Formula & Space group & Case & Functional & Volume [Å³/atom] & measured \\
\hline
PtIr2Cu & P4/mmm & - & OFR2 & 13.8 & - \\
Cd$_{3}$S$_{2}$Se & Immm, orthorhombic & - & r²SCAN & 21.2 & - \\
ZnAg$_{2}$SiTe$_{4}$ & I$\bar{4}$2m, tetragonal & - & r²SCAN & 30.0 & - \\
ZrNbCN & Pmm2, orthorhombic & - & PET-OMat-S (machine-learned potential) & 11.8 & - \\
Hf3Te2 & I4/mmm & +3% uniaxial strain along [100] & r²SCAN+rVV10 & 25.0 & - \\
potassium sodium gold antimonide KNa$_{2}$Au$_{3}$Sb$_{2}$ & R$\bar{3}$m, rhombohedral & - & PET-OMAD-S (machine-learned potential) & 25.6 & - \\
lanthanum sulfide La$_{2}$S$_{3}$ & Fddd, orthorhombic & - & PET-OMat-S (machine-learned potential) & 31.9 & La2S3 (Pnma): volume 25.78 Å³/atom (diffraction) \\
ZrO2 & P42/nmc & - & r²SCAN & 11.3 & volume 11.16 Å³/atom (diffraction) \\